First-principles data

crystal, symmetry, functional, cell volume per atom [A^3/atom], measured
orthorhombic Sr2Ga2F10·H2O, Cmce, r²SCAN, 12.0, "volume = 12.03 Å³/atom (295 K, diffraction)"
monoclinic Ag2SrBa3, C2/m, r²SCAN, 45.9, -
monoclinic NbHfSe4, P2/m, r2SCAN+rVV10, 24.1, -
tetragonal PdAgCs2Cl5, P4/mmm, r2SCAN+rVV10, 29.0, -
orthorhombic Pt2NiW, Pmmm, r²SCAN, 14.1, -
triclinic PuPb2NaBr8, P-1, r2SCAN+U, 35.8, -
Na3Co(AsO4)(CO3), P21, r2SCAN+U, 12.1, -
CoCrTeO6, P-31c, r2SCAN+U, 10.7, -